First-principles data

According to r²SCAN+U, GaCoO$_{3}$ (C2/m) (ISPIN = 1) has a formation enthalpy of -1.64 eV per atom.
According to r²SCAN, AuNb$_{3}$ (Pm-3n) (remark: the magnetic order is undecided) has a maximum magnetic moment on an individual atom of 0.14 μ_B, a magnetization of 0.11 T, an absolute value of the spin polarization at E$_{F}$ of 14 % and an energetic preference for ferromagnetism over the lowest-lying alternative ordering of 2 meV per magnetic atom.
According to r²SCAN, a Be$_{2}$Ni$_{3}$Si$_{2}$(11-20) slab (R3m) (ISPIN = 1) has a vacuum work function of 5.01 eV.
At the r²SCAN+U level, TiLaSbO$_{6}$ (P6$_{3}$22) shows a formation enthalpy of -2.90 eV per atom.
According to r²SCAN, ZnBi$_{2}$O$_{6}$ (P4$_{2}$/mnm) has a G of 60 GPa and an elastic modulus of 159 GPa.
According to HSE06, ordered Bi$_{2}$Te$_{1.5}$S$_{1.5}$ (R3m) (remark: without spin-orbit coupling) has a calculated band-gap energy of 0.73 eV. Measurements on Bi2Te1.5S1.5 (alloy, R-3m) find a band gap of 0.2 eV (ARPES at 10-80 K).
At the GW (G0W0 from r²SCAN) level, α-B$_{6}$O (start: r²SCAN) shows a calculated band-gap energy of 3.20 eV.
According to r²SCAN+rVV10, Nb$_{6}$CuBi$_{4}$Te$_{10}$ (I-43m) has a formation enthalpy of -0.32 eV per atom.
At the r²SCAN+U level, CrBe$_{19}$O$_{20}$ (P-4m2) shows a lowest optic-mode frequency ω$_{opt}$,min of 30 cm⁻¹.
According to r²SCANh, rock-salt CaTe has a formation enthalpy of -1.97 eV per atom. Measurements on CaTe (Fm-3m) find a formation enthalpy of -263.6 kJ/mol (B1, 298.15 K).
At the r²SCAN level, TiCeN$_{2}$ (R-3m) shows a bulk modulus of 210 GPa.
At the r²SCAN level, the (110) surface of Ga2Al5P5S3 (Pmc21) shows a surface formation energy of 0.70 J m⁻².
According to r²SCAN, WMoO6 (R3) has a volume per atom of 13.5 Å³/atom.
According to r²SCAN, LiBO$_{2}$ (P-4m2) has a calculated E$_{g}$^dir of 7.28 eV. Experiment gives LiBO2 (P21/c) an optical gap of 7.56 eV (vacuum-UV transmission cutoff).
According to r²SCAN+U, NiMg$_{6}$O$_{8}$ (Fm-3m) has a relative weight of four-phonon processes in the scattering of heat-conducting phonons at 300 K (r2SCAN+U Boltzmann transport) of 3.5 %.
According to HSE06, Al$_{4}$Mn$_{5}$CdAs$_{4}$Se$_{6}$ (R3m) has a calculated band-gap energy of 0.73 eV.
According to r²SCAN, ordered ZnGa$_{0.5}$Al$_{1.5}$ (P-3m1) has a net magnetization of 0.00 μB/atom.
At the r²SCAN level, AlW$_{3}$Ti$_{2}$ (R-3m) shows a net magnetization of 0.11 μB/atom.
According to r²SCAN, MgAgF$_{5}$ (C2/c) has a ρ of 4.04 g/cm³, an energy relative to competing phases of 19 meV per atom and a cohesive energy of the solid of 3.57 eV per atom.
At the r²SCAN level, V$_{3}$Hg$_{2}$Ba$_{2}$TlO$_{12}$ (I4$_{1}$/acd) shows a net magnetization of 0.00 μB/atom.
According to r²SCAN, a BiSr$_{2}$BaF$_{4}$(201) slab (P4mm) has a surface formation energy of 0.58 J m⁻².
According to HSE06, GeOF2 (P3121) has a calculated band-gap energy of 6.34 eV.
According to r²SCAN, Zn$_{2}$Na$_{2}$SiS$_{5}$ (P2$_{1}$) has a max. k_t² of 4.4 %, a largest d$_{33}$ over all crystal orientations of 11.2 pC/N, a maximum longitudinal piezoelectric constant e$_{33}$ of 0.46 C/m², a maximum effective transverse piezoelectric coefficient e$_{31}$,f of 0.54 C/m², a maximum longitudinal piezoelectric voltage coefficient of 142.1 mV m/N and a largest ratio of the squared effective piezoelectric coefficient e$_{31}$,f to the absolute permittivity of 4.0 GPa.
According to r²SCAN+rVV10, HgLi$_{2}$SiSe$_{4}$ (I-4) has a net magnetization of 0.00 μB/atom.
At the phonons at Γ and the response to a field (r²SCAN+rVV10) level, RhBiTe (P2$_{1}$3) (temperature: 600, bands: hse06, carriers: holes, doping: 19) shows an AMSET input static dielectric constant ε$_{0}$ of 40.7 and an effective phonon energy for polar optical scattering of 20 meV.
At the phonons alone in r²SCAN, at 300 K level, GaLa$_{5}$Se$_{4}$ (I4/m) shows an electron mean free path λ at 300 K (r2SCAN, with any SOC correction) of 7.7 nm and an intrinsic (phonon-limited) resistivity ρ at 300 K of 36.84 micro-ohm cm.
According to r²SCAN, BiHfVO6 (P21212) has a formation enthalpy of -2.65 eV per atom.
According to r²SCAN, InY$_{4}$S$_{3}$ (Pm-3m) has a bulk modulus of 79 GPa.
According to Boltzmann equation in PET-MAD, on a structure that the potential relaxed and DFT didn't, Sn$_{2}$Cu$_{3}$NaO$_{6}$ (C2/m) (temperature: 300, grain: 50) has a proportion of lattice thermal conductivity due to interband phonon tunnelling at 300 K (Boltzmann transport, machine-learned interatomic potential) of 1.79 %, a 4ph share of the total scattering rate of heat-carrying phonons at 300 K (phonon BTE with an ML potential) of 16.5 %, a cutoff MFP giving half of the total lattice thermal conductivity at 300 K by the BTE with a machine-learned force field of 104.5 nm, a lattice thermal conductivity along the a axis at 300 K from the Boltzmann transport equation with a machine learning interatomic potential of 9.34 W m⁻¹ K⁻¹, a κ$_{L}$ along b at 300 K (BTE, MLIP) of 6.80 W m⁻¹ K⁻¹ and a κ$_{ph}$ ∥ c (300 K, BTE, ML potential) of 18.87 W m⁻¹ K⁻¹.
At the r²SCAN+rVV10 level, Hf$_{2}$B$_{3}$ (Cmcm) shows a net magnetization of 0.00 μB/atom.
According to Boltzmann equation in r²SCAN, with Rb's mass set to 132.9, MgRbH$_{3}$ (P6$_{3}$/mmc) (temperature: 300, mass of: Rb, mass: 132.9) has a lattice thermal conductivity anisotropy κ$_{max}$/κ$_{min}$ at 300 K with one element's mass changed (BTE, r2SCAN) of 13.49, a mean fractional linewidth ⟨Γ/ω⟩ at T = 300 K from the phonon BTE (r2SCAN, one element assigned a different mass) of 4.40 %, a coherence fraction κ$_{C}$/(κ$_{P}$ + κ$_{C}$) at 300 K from r2SCAN BTE calculations with one element's mass modified of 2.00 %, a r2SCAN BTE 4ph share of heat-carrying phonon scattering at T = 300 K with mass substitution on one element of 17.0 % and a mean free path above which phonons carry half of the heat at 300 K (Boltzmann transport equation, r²SCAN, altered mass for one element) of 20.3 nm.
According to r²SCAN, the (100) surface of BeSc2S4 (Fd-3m) has a surface formation energy of 0.69 J m⁻².